DFT results

## trigonal Pt2Se3Te in P3m1, No. 156, iodine dopant on a selenium site (I_Se) (site 2 of 3), with 8.33% iodine
r2SCAN+D3(BJ) results
lattice parameter a: 3.842 Å
c lattice constant: 10.39 Å
average bond length at the dopant site (3 nearest neighbors): 2.743 Å
lattice volume change on a per-atom basis: 2.529 %

## monoclinic TaNbO5 (tantalum niobium oxide) in P2/m, No. 10
PBE results
lattice parameter a: 5.756 Å
unit-cell edge length b: 3.601 Å
c lattice constant: 12.06 Å
mass density: 4.703 g/cm3
average nearest-neighbor distance ⟨dNN⟩: 1.865 Å
conventional unit-cell parameter β: 90.03 degrees

## alpha-Sr2CrO4, aluminum dopant on a chromium site (Al_Cr), site fraction 1/5
PBEsol results
lattice parameter a: 3.750 Å
c lattice constant: 12.49 Å
average bond length at the dopant site (6 nearest neighbors): 1.917 Å
lattice volume change on a per-atom basis: -0.280 %

## rhombohedral GaAl6P5As2 in R3m, No. 160, silicon dopant on an arsenic site (Si_As) (next to 4 Al), site fraction 1/6
PBE results
lattice parameter a: 3.929 Å
c lattice constant: 67.89 Å
average bond length at the dopant site (4 nearest neighbors): 2.435 Å
lattice volume change on a per-atom basis: 0.049 %

## Ga2Al2N3As in Pm
PBEsol results
lattice parameter a: 5.450 Å
unit-cell edge length b: 3.333 Å
c lattice constant: 5.832 Å

## Ge3Si8P in Cm, far pair
PBE results
lattice parameter a: 13.53 Å
unit-cell edge length b: 7.859 Å
c lattice constant: 11.63 Å
minimum distance between the two phosphorus atoms: 4.384 Å

## trigonal TaNbS3Se in P3m1, No. 156
PBE+D3(BJ) results
lattice parameter a: 3.333 Å
c lattice constant: 12.12 Å

## hexagonal indium(III) nitride, carbon dopant on a nitrogen site (C_N), with 12.5% carbon
PBE results
lattice parameter a: 3.586 Å
c lattice constant: 5.839 Å
average bond length at the dopant site (4 nearest neighbors): 2.195 Å
lattice volume change on a per-atom basis: 1.025 %

## LiNbO2 in Cmcm, N substituting for O, under -1% of biaxial strain in the (11-20) plane, 25% N
PBEsol results
lattice parameter a: 2.964 Å
unit-cell edge length b: 4.958 Å
c lattice constant: 10.29 Å
average bond length at the dopant site (6 nearest neighbors): 2.079 Å
lattice volume change on a per-atom basis: 2.091 %

## trigonal SnSi5C3Ge3 in P3m1, No. 156, bismuth dopant on a germanium site (Bi_Ge) (site 3 of 3), site fraction 1/9
PBE results
lattice parameter a: 3.628 Å
c lattice constant: 18.12 Å
average bond length at the dopant site (4 nearest neighbors): 2.601 Å
lattice volume change on a per-atom basis: 2.022 %

## hexagonal TiMoN2 (titanium molybdenum nitride) in P-6m2, No. 187, tin dopant on a molybdenum site (Sn_Mo), with 12.5% tin
r²SCAN results
lattice parameter a: 3.542 Å
c lattice constant: 4.279 Å
average bond length at the dopant site (5 nearest neighbors): 2.087 Å
lattice volume change on a per-atom basis: 1.982 %

## trigonal TiSnS3Te in P3m1, No. 156, phosphorus dopant on a sulfur site (P_S) (site 3 of 3), -0.5% biaxial strain in the (0001) plane (indexed on the ordered cell), 8.33% P doping
PBE+D3(BJ) results
lattice parameter a: 3.588 Å
c lattice constant: 11.85 Å
average bond length at the dopant site (3 nearest neighbors): 2.552 Å
lattice volume change on a per-atom basis: -0.973 %

## rutile GeO2 in P42/mnm, under -2% of biaxial strain in the (001) plane
PBEsol results
lattice parameter a: 4.342 Å
c lattice constant: 2.924 Å
measured: unstrained GeO2 (P42/mnm): a = 4.396 Å (298 K, X-ray powder diffraction)

## BiSb3S3Te3, sheet
r²SCAN results
lattice parameter a: 4.134 Å
unit-cell edge length b: 7.243 Å
thickness between the outermost atoms: 7.039 Å

## trigonal SiGe in P3m1, No. 156
PBEsol results
lattice parameter a: 3.922 Å
c lattice constant: 12.85 Å

## NbSSe, freestanding sheet
r²SCAN results
lattice parameter a: 3.416 Å
thickness between the outermost atoms: 3.203 Å

## 1T-PtSe2 in P-3m1, V substituting for Pt, under +1.5% of biaxial strain in the (0001) plane, 1 in 9
rev-vdW-DF2 results
lattice parameter a: 3.830 Å
c lattice constant: 4.959 Å
average bond length at the dopant site (6 nearest neighbors): 2.537 Å
lattice volume change on a per-atom basis: 1.292 %

## monoclinic Ga2AlAs2Sb in Cm, No. 8, germanium dopant on an antimony site (Ge_Sb), site fraction 1/6
PBE results
lattice parameter a: 13.81 Å
unit-cell edge length b: 4.124 Å
c lattice constant: 5.919 Å
average bond length at the dopant site (4 nearest neighbors): 2.494 Å
lattice volume change on a per-atom basis: -1.251 %

## cubic InAl3As4 (indium aluminum arsenide) in P-43m, No. 215, lead dopant on an aluminum site (Pb_Al), site fraction 1/12
PBE results
lattice parameter a: 5.895 Å
average bond length at the dopant site (4 nearest neighbors): 2.807 Å
lattice volume change on a per-atom basis: 2.863 %

## hexagonal TaWS4 (tantalum tungsten sulfide) in P-6m2, No. 187, chromium dopant on a tantalum site (Cr_Ta), site fraction 1/4
rev-vdW-DF2 results
lattice parameter a: 3.216 Å
c lattice constant: 12.22 Å
average bond length at the dopant site (6 nearest neighbors): 2.353 Å
lattice volume change on a per-atom basis: -2.183 %

## monoclinic In3Al3P4As2 in Cm, No. 8
PBEsol results
lattice parameter a: 15.03 Å
unit-cell edge length b: 4.055 Å
c lattice constant: 9.660 Å
mass density: 4.098 g/cm3
average nearest-neighbor distance ⟨dNN⟩: 2.425 Å
conventional unit-cell parameter β: 105.8 degrees

## monoclinic Hf3NbN4 (hafnium niobium nitride) in C2/m, No. 12
PBEsol results
lattice parameter a: 5.473 Å
unit-cell edge length b: 3.159 Å
c lattice constant: 10.44 Å
mass density: 12.79 g/cm3
average nearest-neighbor distance ⟨dNN⟩: 2.223 Å
average distance d_avg from Nb to the 6 nearest atoms: 2.231 Å

## orthorhombic Ga6PAs3Sb2 in Pmm2, No. 25, tin dopant on a gallium site (Sn_Ga) (site 5 of 6), with 16.7% tin
PBE results
lattice parameter a: 4.262 Å
unit-cell edge length b: 4.194 Å
c lattice constant: 17.97 Å
average bond length at the dopant site (4 nearest neighbors): 2.753 Å
lattice volume change on a per-atom basis: 6.108 %

## tetragonal Al2PSb in P-4m2, No. 115, silicon dopant on an aluminum site (Si_Al), site fraction 1/16
PBEsol results
lattice parameter a: 4.103 Å
c lattice constant: 5.778 Å
average bond length at the dopant site (4 nearest neighbors): 2.454 Å
lattice volume change on a per-atom basis: -0.725 %

## rhombohedral Mo3CP2 in R32, No. 155, sulfur dopant on a carbon site (S_C), site fraction 1/4
PBEsol results
lattice parameter a: 5.440 Å
c lattice constant: 9.242 Å
average bond length at the dopant site (6 nearest neighbors): 2.427 Å
lattice volume change on a per-atom basis: 2.519 %

## Bi2Se2Te, sheet
PBE results
lattice parameter a: 4.269 Å
unit-cell edge length b: 7.392 Å
average nearest-neighbor distance ⟨dNN⟩: 2.964 Å
thickness between the outermost atoms: 7.299 Å
average distance d_avg from Bi to the 6 nearest atoms: 3.077 Å

## cubic strontium titanium oxide
PBE results
lattice parameter a: 3.933 Å
measured: a = 3.906 Å

## trigonal MgHgSe2 (magnesium mercury selenide) in P3m1, No. 156, antimony dopant on a selenium site (Sb_Se) (next to 1 Hg and 3 Mg), with 25% antimony
r²SCAN results
lattice parameter a: 4.275 Å
c lattice constant: 7.411 Å
average bond length at the dopant site (4 nearest neighbors): 2.812 Å
lattice volume change on a per-atom basis: 5.050 %

## Hf3ZrN4 in Pm-3m
r²SCAN results
lattice parameter a: 4.530 Å

## rhombohedral SbFeO3 in R3c, No. 161, lead dopant on an antimony site (Pb_Sb), site fraction 1/6
PBEsol results
lattice parameter a: 5.488 Å
c lattice constant: 13.85 Å
average bond length at the dopant site (3 nearest neighbors): 2.509 Å
lattice volume change on a per-atom basis: -0.949 %

## ε-Cu3Sn in Pmmn, No. 59, bismuth dopant on a tin site (Bi_Sn), with 25% bismuth
r²SCAN results
lattice parameter a: 4.281 Å
unit-cell edge length b: 5.524 Å
c lattice constant: 4.908 Å
average bond length at the dopant site (12 nearest neighbors): 2.834 Å
lattice volume change on a per-atom basis: 3.136 %

## orthorhombic IrSbS in Pmn21, No. 31, chlorine dopant on a sulfur site (Cl_S), site fraction 1/8
LDA results
lattice parameter a: 3.852 Å
unit-cell edge length b: 4.927 Å
c lattice constant: 6.027 Å
average bond length at the dopant site (4 nearest neighbors): 2.576 Å
lattice volume change on a per-atom basis: 1.466 %